Formula	Space group	System	Method	Volume [Å³/atom]	observed
TaW2MoAs4 (tantalum tungsten molybdenum arsenide)	Pmm2	-	DFT-PBEsol	16.1	-
OSc2Se	R-3m	-	MACE-MPA-0 (machine-learned potential)	15.4	-
Ni2Al3 intermetallic	I4/mmm	-	DFT-HSE06	12.5	-
Ag2GeMgSeTe3	Cm	-	B3PW91	30.7	-
GeSi2Sn	Fmm2	+0.5% [001] uniaxial strain	optB88-vdW	26.3	-
TaNbV3	Cm	at 6 GPa	SevenNet-0 (machine-learned potential)	15.1	-
Cl2Cu2I2Zn	Cmm2	-	DFT-r2SCAN	26.4	-
MoAs2	C2/m	+0.8% biaxial strain in the (001) plane	PET-MAD-S 1.6 (machine-learned potential)	17.4	unstrained MoAs2 (C2): volume = 16.77 Å³/atom (diffraction)
SrErIr4	F-43m	-	DFT-PBEsol	18.0	-
Al5AsInSb5	P3m1	biaxially strained by +1.5% in the (11-20) plane	DFT-r2SCAN	29.9	-
IGZO	R3m	-0.75% [1-100] uniaxial strain	DFT-PBEsol	11.6	-
Mn3SnGe2 (manganese tin germanide)	P6/mmm	-	DFT-r2SCAN	16.2	-
Zr2Co2Ag	Immm	-0.75% biaxial strain in the (001) plane	DFT-r2SCAN	16.4	-
CsAgSiC	Ama2	-	DFT-PBEsol	35.4	-
PbGe2SSe2	P-3m1	-	optB88-vdW	24.8	-
TiNiSi4 (titanium nickel silicide)	P4/mmm	biaxially strained by +0.8% in the (100) plane	r2SCAN+rVV10	14.6	-
Ba3AlO (barium aluminum oxide)	Pm-3m	-	vdW-DF-C09	31.5	-
NbW2Mo intermetallic	F-43m	-	DFT-HSE06	16.1	-
ZrAu2Al intermetallic	Immm	-	PET-OMAD-S (machine-learned potential)	17.7	-
NbW3Al4 intermetallic	Pm	-	DFT-r2SCAN	15.6	-
Br6Li2NaSb	R-3	-	DFT-HSE06	29.3	-
In2Ga2AlN5	R3m	-	DFT (LDA)	12.6	-
Mn3Fe intermetallic	Pm-3m	-	DFT-PBEsol	10.2	-
BiSc3SeTe5	Cm	biaxially strained by -2% in the (100) plane	r2SCAN+rVV10	29.5	-